Crystal  Symmetry  Case  Method  Remark  Result  observed
PdNiCuIn  Pmmm, No. 47  -  SevenNet-0 (machine-learned potential)  -  volume 14.6 Å³ per atom  -
Pd5Ag4  I4/mmm  -  EAM (force field)  without LO-TO splitting  highest zone-center phonon frequency 175 cm⁻¹  -
C22H18Cl2N2Pd  P-1, No. 2  6 GPa  r²SCAN+D3(BJ)  -  volume 8.1 Å³ per atom  C22H18Cl2N2Pd (P-1) at ambient pressure: volume 11.11 Å³/atom (200 K, diffraction)
BaAgGa3  I4mm  -  BLYP  -  density of states within about 0.2 eV of the Fermi level 0.420 states/eV per atom  -
SrPbCr2O8  I-4m2, No. 119  at the lattice parameters of SrCaCr2O8  SCAN+rVV10  -  computed smallest direct gap 2.409 eV  -
FeOCl  P2/c  -  rVV10  -  shear modulus (Hill average) 25.14 GPa; Young's modulus (Hill average) 63.52 GPa; largest spin moment on one atom 3.463 μB; Poisson's ratio (Hill average) 0.263  -
WO2  Fm-3m, No. 225  -  LDA+U  -  volume 9.4 Å³ per atom  WO2 (P21/c): volume 11.09 Å³/atom (diffraction)
MnCo2Ge  Fm-3m, No. 225  (001) biaxial strain, ε∥ = +3%, ε⊥ = 0  PBEsol  -  orbital moment of the most magnetic element 0.016 μB; energy relative to the unstrained cell 28.21 meV/atom; mean in-plane stress, positive in tension 12.52 GPa  -
Zr3AlS  Cmcm, No. 63  -  HSEsol  -  density of states within about 0.2 eV of the Fermi level 0.475 states/eV per atom  -
Cu2Ga2STe3  P1, No. 1  50% unlike-species pairs, P1 ordering  r2SCAN  -  volume 24.9 Å³ per atom  -
CrAsSe  Pca2_1, No. 29  collinear uudd ordering  PBEsol  -  largest spin moment on one atom 2.832 μB; energy relative to the parallel start 62.09 meV per Cr atom  -
RuSn2  Fm-3m, No. 225  -  HSE06  -  computed band gap 0.00 eV  -
TlC4O2F2  P-1, No. 2  +1.5% strain along the [010] axis, no transverse cell relaxation  r2SCAN  doubtful  hole mass (harmonic mean over directions) 2.877 m_e  -
Pb2SnTiO6  Fm-3m, No. 225  (001)-plane biaxial strain: +2.25%  PBEsol  -  hole mass (harmonic mean over directions) 0.467 m_e; energy relative to the unstrained cell 11.56 meV/atom; mean in-plane stress, positive in tension 6.484 GPa  -
TaCo2Al5  I4/mmm  -  r2SCAN  -  elastic constant C33 268.4 GPa; elastic constant C44 124.3 GPa; Poisson's ratio (Hill average) 0.208; longitudinal speed of sound in a polycrystal 6.900 km/s; transverse speed of sound in a polycrystal 4.191 km/s; elastic Debye temperature 579.1 K  -
AlH3  R-3c, No. 167  15 GPa  MACE-MPA-0 (machine-learned potential)  -  volume 6.9 Å³ per atom  AlH3 (Pnnm) at ambient pressure: volume 9.52 Å³/atom (293 K, diffraction)
CaTaO2  C2/m  -  HSE06  doubtful: it includes the strain energy of another functional's geometry  formation energy -2.03 eV per atom  -
Ta6NbWC4N4  Fmm2  +2% uniaxial strain along [010]  PET-OMat-S (machine-learned potential)  -  volume 11.3 Å³ per atom  -
C14H10Br2  P2_1/c, No. 14  0.5 GPa  rVV10  -  volume 10.7 Å³ per atom  C14H10Br2 (P21/c) at ambient pressure: volume 11.83 Å³/atom (293 K, diffraction)
TaRuCoAl  Pmmm, No. 47  -  PBEsol  -  density of states within about 0.2 eV of the Fermi level 0.608 states/eV per atom; mean Fermi velocity 3.297 10⁵ m/s; spin polarisation near the Fermi level 38.66 %; shear modulus (Hill average) 93.44 GPa; Young's modulus (Hill average) 246.8 GPa; largest spin moment on one atom 0.624 μB  -
BGa3Al3Sb7  R3m, No. 160  -  PBEsol  -  volume 27.4 Å³ per atom  -
Sr2SnS3  C2/c, No. 15  -  HSE06  -  volume 27.0 Å³ per atom  -
PbZrO3  Amm2, No. 38  -  AK13  -  hole mass (harmonic mean over directions) 0.770 m_e  -
Ba2Bi2O7  Imma  -  MACE-MPA-0 (machine-learned potential)  -  lowest optical phonon at the zone centre (negative if imaginary) 32.53 cm⁻¹  -
Sb4S3Se2Te  P3m1  -  rev-vdW-DF2  -  hole mass (harmonic mean over directions) 1.246 m_e  -
CdAl2C  P6_3/mmc, No. 194  -  rMS-RPBEl  -  formation energy 0.02 eV per atom  -
Ti4AgAl5  P4/mmm, No. 123  -  HSEsol  -  computed band gap 0.00 eV  -
TaMo3  Immm  +2% uniaxial strain along [001], other dimensions held  optB88-vdW  -  density of states within about 0.2 eV of the Fermi level 0.505 states/eV per atom; mean Fermi velocity 7.213 10⁵ m/s  -
ScTiCu  P4/nmm, No. 129  -  PET-OMat-S (machine-learned potential)  without LO-TO splitting  highest zone-center phonon frequency 292 cm⁻¹  -
Ti8GaN4  I4/m, No. 87  -  r2SCAN  -  lattice constant a 10.37 Å; lattice constant c 3.021 Å; density 5.205 g/cm³; mean distance to the nearest neighbour 2.109 Å  -
TiCoPtAl  I-4m2  -  PBEsol+DMFT  -  computed band gap 0.00 eV  -
Ti3TaMn4  Fmmm, No. 69  -  PET-OMat-S (machine-learned potential)  -  transverse speed of sound in a polycrystal 2.809 km/s; elastic Debye temperature 393.8 K  -